* monoclinic K2Mg(CO3)2 in Cm: PBE0 calculated band gap 5.98 eV
* tetragonal Ba2OTe in P4/nmm: r2SCAN calculated band gap 2.20 eV [expt.: optical gap = 3.0 eV (approximate value)]
* hexagonal NaBaSb in P-62m: DD-r2SCANH with spin-orbit coupling calculated band gap 1.52 eV
* hexagonal LuAuO2 in P63/mmc: r2SCANh calculated band gap 3.54 eV
* monoclinic CoTiVS4 in Cm: r2SCAN calculated band gap 0.00 eV
* trigonal Ba2FeSbO6 in P-3m1: r2SCAN calculated band gap 1.53 eV
* tetragonal ZnMnSe2 in P-4m2: HSE06 calculated band gap 2.84 eV
* CeBr3 in P63/m: HSE06 calculated band gap 4.34 eV [expt.: CeBr3 (P63/m): optical gap = 3.6 eV (film, lowest absorption peak)]
* monoclinic Pb2(SeO3)(SeO4) in P21/m: r2SCANh calculated band gap 4.33 eV [expt.: Pb2(SeO3)(SeO4) (orthorhombic): band gap = 3.49 eV (single crystal)]
* orthorhombic YF3 in Pnma: r2SCAN0 calculated band gap 11.64 eV
* orthorhombic CsI in Cmcm: HSE06 calculated band gap 4.72 eV [expt.: CsI (Pm-3m): band gap = 6.2 eV]
* trigonal Ca3Cu2Pb2As4 in P-3m1: r2SCAN+rVV10 calculated band gap 0.00 eV
* monoclinic KGa(CN2)2 in C2/m: r2SCAN calculated band gap 2.88 eV
* orthorhombic LiFeS2 in I222: HSE06 calculated band gap 2.40 eV
* tetragonal CsLa2I5 in I4/mcm: HSE06 calculated band gap 0.77 eV
* monoclinic KNb2F6 in Cc: r2SCAN calculated band gap 0.93 eV
* trigonal LuHfN2Cl in P3m1: DD-r2SCANH with spin-orbit coupling calculated band gap 3.56 eV
* rhombohedral LuF3 in R-3: DD-r2SCANH with spin-orbit coupling calculated band gap 12.66 eV
* rhombohedral YZn3P3 in R3m: HSE06 calculated band gap 0.74 eV
* rhombohedral Ag2PtCl6 in R-3: HSE06 calculated band gap 2.78 eV
* trigonal Ba3Sb2 in P-3m1: PBE calculated band gap 0.30 eV
* orthorhombic CoO2 in Pnnm: r2SCAN calculated band gap 0.00 eV
* trigonal KLaAl2Si2 in P-3m1: r2SCAN calculated band gap 0.00 eV
* RhTe6I3 in R-3c: HSE06 calculated band gap 1.47 eV